DFT results

[the RPA on formation and cohesion (on r2SCAN's orbitals)] HfMoSb4 [Cm]: RPA atomization energy per atom = 4.23 eV/atom, RPA formation energy = -0.296 eV/atom
[diffusion Monte Carlo on cohesion (with LDA's fixed nodes)] triclinic Be8Na6O11 [P-1, triclinic]: DMC cohesive energy = 5.05 eV/atom
[r2SCAN] Cd3MnS4 [P-43m], (110) surface: surface energy γ = 0.51 J/m²
[r2SCAN] tetragonal Ti5Sr5O13 [P4/m, tetragonal]: ΔH_f = -3.24 eV/atom
[r2SCAN] monoclinic Hg4SiS6 [Cc, monoclinic]: net spin moment = 0.00 μB/atom
[PBEsol-1/2 on O 2p and S 3p] Cd2OS [Pna21], shells: O 2p S 3p: O(2p)- and S(3p)-corrected PBEsol-1/2 electronic gap = 2.07 eV
[r2SCAN] orthorhombic Th3La3Si4(010) slab [Amm2, orthorhombic]: surface energy γ = 1.16 J/m²
[r2SCAN+U+rVV10] alpha-iron(II) sulphate [Cmcm, orthorhombic]: average volume per atom = 11.4 Å³ per atom; vs expt.: FeSO4 (Pnma): volume = 11.81 Å³/atom (293 K, diffraction)
[optB86b-vdW] monoclinic Sb4As2Se3 [C2/m, monoclinic]: net spin moment = 0.00 μB/atom
[r2SCAN] cubic Sc5CuS8(310) slab [F-43m, cubic]: surface energy γ = 0.66 J/m²
[r2SCAN] Cd3Ga2Te6 [C2]: net spin moment = 0.00 μB/atom
[r2SCAN+rVV10] orthorhombic LiCs2Br3 [Cmcm, orthorhombic]: shear modulus of elasticity = 9 GPa, E-modulus = 23 GPa
[PBEsol] orthorhombic GaCo3Pr3 [Cmcm, orthorhombic]: bulk elastic modulus = 81 GPa
[r2SCAN+U+rVV10] alpha-manganese(II) molybdate: average volume per atom = 14.2 Å³ per atom; vs expt.: volume = 14.23 Å³/atom (diffraction)
[r2SCAN] filled skutterudite Fe4PrAs12: ΔH_f = -0.31 eV/atom
[r2SCAN+DMFT at 600 K with a fixed double counting, paramagnetic] A15 Ti3Hg [Pm-3n]: gap in the paramagnetic DMFT spectral function = 0.0 eV, mass enhancement m*/m from DFT+DMFT = 1.20, electronic specific heat coefficient γ per formula unit from dynamical mean-field theory = 12.5 mJ/(mol K²), max. local √⟨m_z²⟩ (DMFT) = 1.66 Bohr magnetons, maximum persistent local magnetic moment along one axis in the paramagnetic state (DMFT) = 0.20 Bohr magnetons